compound & space group & system & method & remark & result & measured \\
\hline
SbIn3S4Te2 & Cm & - & LMBJ & - & computed band gap Eg 2.2 eV & - \\
orthorhombic NiRu5W2 & Amm2 & - & HSEsol+SOC & - & volume per atom 13 Å³ per atom & - \\
monoclinic ClI5K2Na4 & C2/m & sheared by +1.2% between the [010] and [001] axes & WC & - & harmonic average of the effective mass of holes over crystal directions 0.959 mₑ & - \\
monoclinic K4O4Ru & C2/m & - & r2SCAN & - & maximum site-projected spin moment 1.315 Bohr magnetons & - \\
tetragonal SiTa8 & I4/mmm & - & r2SCAN & - & electronic density of states near the Fermi level (within about 0.2 eV) 0.782 states/eV per atom & - \\
orthorhombic GeIrSi & Pnma & - & LDA & doubtful: it includes the strain energy of another functional's geometry & enthalpy of formation -0.3 eV atom⁻¹ & - \\
Ga2Al4As3Sb3 & P3m1 & - & r2SCAN & - & a-axis length 4.196 angstrom; unit-cell parameter c 20.56 angstrom; density 4.435 g/cm3; ⟨dNN⟩ 2.530 angstrom & - \\
cubic F6NbZn & Fm-3m & (001) biaxial strain, ε∥ = -1.5%, ε⊥ = 0 & vdW-DF-C09 & - & computed band gap Eg 0.0 eV & - \\
rhombohedral AgBiTe2 & R-3m & relaxed from R-3m & PBEsol & - & electronic density of states near the Fermi level (within about 0.4 eV) 0.246 states/eV per atom; energy relative to the R3m phase -178.5 meV per atom & - \\
trigonal Co4TaW & P-3m1 & - & rMGGAC & - & electronic density of states near the Fermi level (within about 0.4 eV) 1.376 states/eV per atom & - \\
CoTiAl6 & P-6m2 & - & EAM (force field) & doubtful: it relaxed to a cell whose proportions differ from the given one's by over 8% & minimum optical phonon frequency ω_min at the Γ point (imaginary modes negative) -31.73 cm⁻¹ & - \\
D022 Pt3V & I4/mmm & (100) biaxial strain, ε∥ = +1.5%, ε⊥ = 0 & PBEsol & - & net magnetic moment μ 0.1 μB per atom & unstrained Pt3V (I4/mmm): saturation moment per atom = 0.025 μB (4.2 K, high-field magnetization to 150 kOe) \\
rhombohedral AgMg4Pd2Rh & R-3m & (11-20) biaxial strain, ε∥ = +3%, ε⊥ = 0 & r2SCAN & - & ⟨dNN⟩ 2.736 angstrom; shortest center-to-vertex distance in the Ag coordination polyhedron 2.815 angstrom; maximum first-shell Ag–neighbour separation r_max 3.260 angstrom & - \\
trigonal Al4Ga3InN8 & P3m1 & - & GLLB-SC & - & harmonic average of the effective mass of holes over crystal directions 0.949 mₑ & - \\
orthorhombic CF4 & Cmc21 & - & HSE06+D3 & - & average electron effective mass 0.68 mₑ & - \\
Mn3GeSn2 & P6/mmm & no spin & RPA@PBEsol & doubtful: it includes the strain energy of another functional's geometry & energy relative to the FM-initialized state 281.9 meV per Mn atom & - \\
rhombohedral InNi2PtSc4 & R-3m & - & r2SCAN & - & density 7.045 g/cm3; ⟨dNN⟩ 2.772 angstrom; a-axis length 4.648 angstrom; unit-cell parameter c 22.95 angstrom; mean In-site bond distance (CN = 14) 3.036 angstrom & - \\
rhombohedral BiSbTi2 & R-3m & - & PBEsol & - & C13 75.18 GPa; C33 120.5 GPa; C44 68.91 GPa; ν_VRH 0.311; longitudinal acoustic velocity (polycrystalline average) 4.191 km/s; S-wave velocity of the polycrystalline material 2.195 km/s & - \\
rhombohedral CdMgSSe & R3m & - & TASK & - & computed band gap Eg 2.8 eV & - \\
HfTi2SiC4 & P3m1 & - & AM05 & doubtful: it includes the strain energy of another functional's geometry & enthalpy of formation -0.1 eV atom⁻¹ & - \\
Sr2VPtO6 & Fm-3m & - & rSCAN & doubtful & electronic density of states near the Fermi level (within about 0.2 eV) 0.540 states/eV per atom & - \\
hexagonal Ba5Ga5Sn & P-6m2 & (0001) biaxial strain, ε∥ = +3.6%, ε⊥ = 0 & PBEsol & - & electronic density of states near the Fermi level (within about 0.4 eV) 0.443 states/eV per atom; energy relative to the unstrained structure 17.37 meV per atom; average in-plane stress (tensile positive) 2.210 GPa & - \\
rhombohedral BaCl6Ni & R-3m & under an applied pressure of 2 GPa & PBEsol & - & volume per atom 22 Å³ per atom & - \\
Ta4VPd & Amm2 & +3% uniaxial strain along [100] & PBEsol & - & volume per atom 16 Å³ per atom & - \\